crystal  symmetry  case  method  remark  result  experimental value
WTiO4  Cmmm  -1% biaxial strain in the (010) plane  revPBE  -  calculated band gap 0.00 eV  -
Ga1 N1 Ni1 V2  P4/mmm, No. 123  -  r2SCAN  -  density of electronic states g(E) within roughly 0.2 eV on either side of the Fermi level 0.502 states/eV per atom  -
Ge1 Mo1 Te3  -  nanosheet  PBE  not the ground state; doubtful: a missing or small moment may come from starting with too little spin, or none  work function Φ 4.55 eV  -
CaHBr  P4/nmm  -  PBE+D3(BJ)  -  V/N 19.0 Å3/atom  volume = 19.62 Å³/atom (diffraction)